DFT results

1. tetragonal GaMn4S5 (I4/m): DFT-r2SCAN mean atomic volume 17.4 Å³ per atom
2. triclinic Bi3LuO6 (P1): DFT-r2SCAN mean atomic volume 15.8 Å³ per atom
3. 6H-GaP: r²SCANh mean atomic volume 20.2 Å³ per atom; vs lab value: GaP (F-43m): volume 20.24 Å³/atom (diffraction)
4. Pb2Cu3InO7 (Pmmm): DFT-r2SCAN mean atomic volume 12.5 Å³ per atom